DFT results

| crystal | symmetry | system | theory | largest spin moment on one atom [μB] | observed |
|---|---|---|---|---|---|
| Cs2SrMnBr6 | P-3m1 | (10-10) surface, 20.0 Å film | WC | 4.513 | - |
| BaCoO3 | Cmcm | - | HSEsol | 2.124 | BaCoO3 (hexagonal, chains of face-sharing CoO6 octahedra, P63/mmc): ordered moment = 0.53 μB (for Co, neutron powder diffraction) |